DFT results

Measurements on HfSiO4 (I41/amd) find a formation enthalpy of -2050 kJ/mol (powder, 298 K, drop solution calorimetry). We ran AM05 on HfSiO₄ (space group P6₃mc, #186) (remark: doubtful: it includes the strain energy of another functional's geometry) and found that its formation energy from the elements is -2.97 eV/atom.
Measurements on CdCs3Br5 (I4/mcm) find a volume of 40.29 Å³/atom (diffraction). We ran r²SCAN on CdCs₃Br₅ (space group I4/mcm, #140) and found that its mean atomic volume is 41.3 Å3/atom.
When ZnHg₃MgTe₅ (space group Imm2, #44) (+1.5% (100) biaxial strain, out-of-plane dimension fixed) is calculated with PBEsol, the strain energy is 4.091 meV per atom and the half-trace of the in-plane stress tensor (compression negative) is 1.313 GPa.
We ran LDA on Ru (space group Fm3̄m, #225) and found that its electronic DOS in a window of about ±0.4 eV centered on the Fermi energy is 1.113 states/eV per atom.